Computed values

- Sr3CaHfO6 (space group R-3c): r²SCAN average volume per atom 15 Å^3/atom
- full-Heusler Pd2LiGe: r2SCAN, for the best-conducting or the mean polarisation (remark: above a zero of ε1 at 2.63 eV that is too damped to count) lowest plasmon energy ħω_p (highest-conductivity or averaged polarization) 14.68 eV
- Pt3Ge2 (space group Cmcm): r²SCAN spectral bandwidth of optical hyperbolicity 0.00 eV, chroma C* 4, L* colour parameter 78, redness (a*) 2, CIE b* 4, smallest principal plasma frequency ħω_p 4.48 eV
- K2Dy3O10B3 (space group Cm, no. 8), temperature: 300: PET-OMat, anharmonic (SCPH), static frequency at 300 K, on a structure that the potential relaxed and DFT didn't static frequency of the lowest Γ-point optical phonon at room temperature from SCPH with a machine-learned potential 49 cm⁻¹
- ScTiN2 (scandium titanium nitride) (space group R-3m, no. 166): PBEsol magnetic moment 0.0 μ_B/atom
- Y2PtH4 (yttrium platinum hydride) (space group I4/mmm, no. 139): r²SCAN formation energy from the elements -0.8 eV per atom
- Ac2Mo3Si4 (space group P21/c): r²SCAN formation energy from the elements -0.4 eV per atom
- MgYCBr (space group P-3m1, no. 164), temperature: 300, bands: hse06, carriers: electrons, doping: 19: perturbation theory (r2SCAN) high-frequency dielectric constant ε∞ used in the AMSET calculation 6.4
- Tl2HfBr6 (thallium hafnium bromide) (space group Fm-3m, no. 225): r2SCAN+rVV10 electron effective mass m* 1.61 m0
- MgNaBO3 (space group C2/c, no. 15): PBEsol formation energy from the elements -2.4 eV per atom
- KSbP2Se6 (space group P2_1, no. 4): r2SCAN+rVV10 average volume per atom 27 Å^3/atom [experiment: volume 27.52 Å³/atom (diffraction)]
- HgB2Se4 (space group I-4): r²SCAN magnetic moment 0.0 μ_B/atom